DFT results

crystal & space group & system & method & remark & result & experiment \\
\hline
Nb2O5 & Pmm2 & +0.8% biaxial strain in the (010) plane & PET-OMat-S (machine-learned potential) & - & volume 13.2 Å3/atom & unstrained Nb2O5 (C2/c): volume 11.91 Å³/atom (diffraction) \\
CoAg2Cu & P2/m & +1.6% biaxial strain in the (010) plane & DFT-PBEsol & - & volume 14.2 Å3/atom & - \\
copper bismuth fluoride CuBiF$_{4}$ & No. 65 & at 12 gigapascals & PET-OMat-S (machine-learned potential) & - & volume 13.9 Å3/atom & - \\
lutetium scandium tantalum oxide LuScTa$_{2}$O$_{8}$ & No. 3 & - & DFT-PBEsol & - & shear modulus (VRH average) 65.34 GPa; Hill Young's modulus E$_{H}$ 172.9 GPa; Poisson's ratio (Voigt–Reuss–Hill average) 0.323; speed of sound (longitudinal, polycrystalline) 5.502 km s⁻¹; aggregate shear-wave velocity V$_{S}$ 2.813 km s⁻¹ & - \\
SbVSe4 & P-6m2 & - & DFT (r2SCAN) & - & DOS near E$_{F}$ (about ±0.2 eV) 0.321 states/eV per atom; electron spin polarization in an energy window around E$_{F}$ 23.69 %; largest local spin magnetic moment μ$_{spin}$ 1.237 Bohr magnetons & - \\
zinc blende GaAs & No. 216 & +1% (110) biaxial strain & Tersoff (force field) & - & lowest ω$_{opt}$(Γ) (< 0 if imaginary) 342.1 cm-1 & - \\
WNbS$_{3}$Se & No. 156 & +1.5% (0001) biaxial strain & rev-vdW-DF2 & - & unit-cell parameter a 3.329 Å; c 12.31 Å; volumetric mass density 6.353 g/cc; mean nearest-neighbour (NN) spacing 2.478 Å; minimum first-shell distance around Se 2.560 Å; maximum first-shell Se–neighbour separation r$_{max}$ 2.560 Å & - \\
Al$_{4}$SbAs$_{3}$ & No. 215 & in the unit cell of Ga$_{4}$SbAs$_{3}$ & PBE0 & - & calculated min. direct gap 2.143 eV & - \\
tantalum ruthenium sulfide TaRuS$_{4}$ & No. 14 & - & CHGNet 0.3.0 (machine-learned potential) & - & volume 17.4 Å3/atom & - \\
TiSiO$_{4}$ & No. 65 & - & LDA+U & - & bulk elastic modulus 276 GPa & - \\
scandium indium nitride Sc$_{4}$InN$_{5}$ & No. 166 & - & DFT-PBE & - & electron effective mass 0.39 m_e & - \\
gallium aluminum telluride Ga$_{5}$Al$_{3}$Te$_{8}$ & No. 156 & - & PET-OMat-S+D3(BJ) (machine-learned potential) & without LO-TO splitting & maximum zone-center phonon frequency (no LO-TO splitting) 383 cm-1 & - \\